Calculated properties

YLuAl₂O₆ in R32 by PBE -> cell volume per atom 10.3 Å3/atom
CoPtNi in P4/nmm by EAM (force field) -> cell volume per atom 12.0 Å3/atom
HfGe₂Si₃N₈ in Cm by PBE -> cell volume per atom 10.0 Å3/atom
Al3Ga5N8 in I-4m2 by PBEsol -> cell volume per atom 11.0 Å3/atom
MgCdZnO₃ in C2/m by MACE-MPA-0 (machine-learned potential) -> cell volume per atom 11.2 Å3/atom
rock-salt InN in Fm-3m by MACE-MPA-0 (machine-learned potential) -> cell volume per atom 12.9 Å3/atom; vs lab value: InN (P63mc): volume 15.39 Å³/atom (diffraction)
Al₃As₂Sb in P3m1 by PET-OMat-S (machine-learned potential) -> cell volume per atom 25.7 Å3/atom
In₂Sc₂GaAlN₆ in Cm by SevenNet-l3i5 (machine-learned potential) -> cell volume per atom 13.8 Å3/atom
HfSe₂ in P6₃/mmc by PBE+D3(BJ) -> cell volume per atom 24.1 Å3/atom
ordered Si₀.₅Ge₀.₅O₂ in P2₁ by r²SCAN -> cell volume per atom 15.4 Å3/atom
MoRu in Pm3̄m by LDA (remark: doubtful) -> cell volume per atom 14.4 Å3/atom
LuTaO₄ in Pc by LDA -> cell volume per atom 11.6 Å3/atom; vs lab value: LuTaO4 (P2/c): volume 11.92 Å³/atom (diffraction)
LiFeO₂ in R3̄m by rigid-ion Morse (force field) -> cell volume per atom 8.6 Å3/atom
BiSbS₃ in Pnma by PET-MAD-S 1.6+D3(BJ) (machine-learned potential) -> cell volume per atom 24.7 Å3/atom
B2 CoAl by EAM (force field) -> cell volume per atom 13.1 Å3/atom
RuIrO₄ in P4̄2₁m by LDA -> cell volume per atom 10.2 Å3/atom